Y2ScAlN4 [R3m] by HSE06 hybrid DFT → calculated smallest direct gap 2.259 eV
In2Al3As4Sb [R3m] by DFT (PBEsol) → a 4.202 angstrom, unit-cell edge length c 51.38 angstrom, density 4.642 g/cm3, average nearest-neighbor distance 2.509 angstrom, minimum distance between any two atoms 2.449 angstrom
HfTi3O8 [Immm] by DFT (PBE) → mean electronic dielectric constant ε_∞ 6.996, zero-frequency electronic refractive index (directional average) 2.645
CdZnS2 [P3m1], Bi on the S site (BiS) (next to 3 Cd and 1 Zn), 1 in every 18 substituted by DFT (PBEsol) → a 3.944 angstrom, unit-cell edge length c 6.648 angstrom, average nearest-neighbor distance at the 4-coordinate dopant site 2.713 angstrom, relative variation of the volume per atom 2.117 %
InCl [Cmcm], neutral H in an interstitial position (H_i), 24 atoms/cell by r2SCAN meta-GGA → total magnetic moment per cell 1 μB, maximum spin magnetic moment on a single atom 0.153 μB
GaAl2P3 [C222], Ge on the Al site (GeAl) (site 1 of 3), 1 in every 8 substituted by revPBE+D3(BJ) (remark: doubtful: it includes the strain energy of another functional's geometry) → energy of substitution 1.82 eV
ScGe2SbTe5 [P3m1], neutral O in an interstitial position (O_i), 36 atoms/cell by rVV10 → maximum host-atom displacement Δr_max 0.602 angstrom
Ta2O5 [Pmmn] by MACE-MPA-0 (machine-learned potential) (remark: doubtful) → average volume per atom 14.2 A^3/atom; vs measured: Ta2O5 (Pmmm): volume = 12.73 Å³/atom (diffraction)
ScMnNi2P2 (010) [Pmc2_1], 6.9 Å thick layer by DFT (PBEsol) → E_vac − E_F 3.13 eV
W14TaMo [I-42m] by GFN1-xTB (tight binding) → G_H 77.81 GPa, polycrystalline Young's modulus (Hill) 213.3 GPa, maximum zone-centre vibrational frequency of the computational cell 405.9 cm⁻¹, ΔE_mix vs. P-4m2 W7Mo and P-4m2 W7Ta -51.34 meV/atom
B-type Sc2O3 [C2/m], N on the O site (NO) (site 2 of 5), 1 in every 18 substituted by PBE0+D3(BJ)-ATM → calculated gap between the highest occupied and lowest unoccupied levels 3.202 eV, total magnetic moment per cell 1 μB, maximum spin magnetic moment on a single atom 0.633 μB
Cd2Al5 [I4/mmm], Ag on the Cd site (AgCd), 1 in every 10 substituted by r2SCAN meta-GGA (remark: doubtful: it includes the strain energy of another functional's geometry) → energy of substitution -0.33 eV
Fe2O3 [R-3c], (0001) surface, 8.8 Å film by DFT (PBE) → E_vac − E_F 3.61 eV; vs measured: Fe2O3 (α, R-3c): work function = 5.4 eV (single crystal, (0001) face, polished and annealed)
NiSi, (100) film, about 10 Å thick, with Ge for the outermost Si by DFT (PBE) → average nearest-neighbor distance 2.313 angstrom, geometric thickness (center to center of the outermost atoms) 9.796 angstrom, first-neighbor distance from a substitutional site to the film's host atoms 2.430 angstrom
InAlP2 [P-4m2], neutral In vacancy (VIn), 32 atoms/cell by DFT (PBEsol) (remark: doubtful: the moment doesn't fit the electron count, so bands are partly filled on this k-mesh) → total magnetic moment per cell 0.741 μB, maximum spin magnetic moment on a single atom 0.054 μB
WS3 [P4/ncc], neutral W vacancy, 32-atom cell by DFT (PBE) → average outward displacement of the defect's nearest neighbors -0.512 angstrom, maximum host-atom displacement Δr_max 2.733 angstrom
RbSbF6 [R-3], (11-20) surface, 15.5 Å film by HSEsol → calculated band gap 7.52 eV
GeSiO4 (010) [Cmmm], 15.3 Å thick layer by DFT (PBEsol) → surface formation energy 1.17 J/m2
CuRh2Se4 [I4_1/amd], Bi on the Se site (BiSe), 1 in every 16 substituted by DFT (PBEsol) (remark: doubtful: this method may have relaxed the cell to another structure than the given one) → N(E) within ~0.4 eV of E_F 0.385 states/eV per atom
ScTaC2 [R-3m], neutral Sc vacancy (VSc), 28 atoms/cell by DFT (PBEsol) → N(E) within ~0.4 eV of E_F 0.303 states/eV per atom
YSc2InN4 (100) [I4/mmm], 7.0 Å thick layer by r2SCAN meta-GGA → average nearest-neighbor distance 2.267 angstrom, z_max − z_min of the slab's atomic positions 4.726 angstrom, minimum distance between any two atoms 2.215 angstrom
BaSr3Sn4O12 [Im-3m] by rigid-ion Morse (force field) → average volume per atom 13.6 A^3/atom
rock-salt HfC (001), 20.7 Å thick layer by DFT (PBE) → E_vac − E_F 4.22 eV; vs measured: HfC (Fm-3m): work function = 3.4 eV
orthorhombic WP2 by DFT (PBEsol) → a 3.149 angstrom, b-axis lattice constant 11.13 angstrom, unit-cell edge length c 4.954 angstrom, density 9.399 g/cm3, average nearest-neighbor distance 2.265 angstrom, minimum distance between any two atoms 2.161 angstrom; vs measured: a = 3.164, c = 4.98 Å (orthorhombic Cmc2_1, powder X-ray diffraction, on the paper's own axes), density = 9.17 g/cm³ (MoP2 type)
Pd2GeSi [Pmc2_1], Zn on the Si site (ZnSi), 1 in every 8 substituted by MACE-MPA-0 (machine-learned potential) → energy of substitution 0.01 eV
SnGeO4 [Pmn2_1] by DFT (PBEsol) → calculated band gap 0.97 eV
willemite-II Si3N4, neutral Si vacancy (VSi), 28 atoms/cell by HSE06 hybrid DFT → calculated largest energy gap near the Fermi level 3.153 eV, calculated gap between the highest occupied and lowest unoccupied levels 1.408 eV, total magnetic moment per cell 4 μB, maximum spin magnetic moment on a single atom 0.521 μB; vs measured: undoped Si3N4 (amorphous): band gap = 5.0 eV (stoichiometric)
Si2GeSn [P-4m2], neutral Ge vacancy (VGe), 32 atoms per supercell, pure elements as reference by PET-MAD-S 1.6 (machine-learned potential) → defect formation enthalpy ΔH_f 3.45 eV
MgZnO2 [R-3m], (11-20) surface, 4.5 Å film by DFT (PBEsol) → electron affinity 4.07 eV
tetradymite-type Sb2SeTe2, sheet, 2L by RPBE+D3(BJ) → calculated smallest direct gap 0.486 eV; vs measured: bulk Sb2SeTe2 (R-3m): band gap = 0.34 eV (296 K, optical transmission)
AlIn2GaN4 [P-42m] by DFT-LDA → bulk modulus B 170 GPa
SiGe (001) [Pmma], slab thickness 5.5 Å, H-passivated by DFT (PBEsol) → film thickness t between the outermost non-hydrogen atom centers 4.038 angstrom, minimum pair distance r_min (H atoms omitted) 2.368 angstrom